Simulation summary

revPBE gives CsLaP4O12 (P21) a lattice constant a of 7.397 Å, a lattice constant b of 9.521 Å, a lattice constant c of 9.082 Å and a cell angle β of 99.62 degrees.

PBEsol gives CoSb2O6 (cobalt antimonate) (P42/mnm) (remark: in its own antiferromagnetic order) a net moment of 0.00 μB per atom.

optB86b-vdW gives VMoO5 (P4/n) an energy of formation of -2.25 eV per atom.

B3LYP predicts that Cd2SiO4 (Fddd) has a lattice constant a of 6.116 Å, a lattice constant b of 10.025 Å and a lattice constant c of 11.866 Å. Experimentally, Cd2SiO4 (Fddd) has a = 6.011 Å (single crystal, single-crystal X-ray diffraction, on the paper's own axes).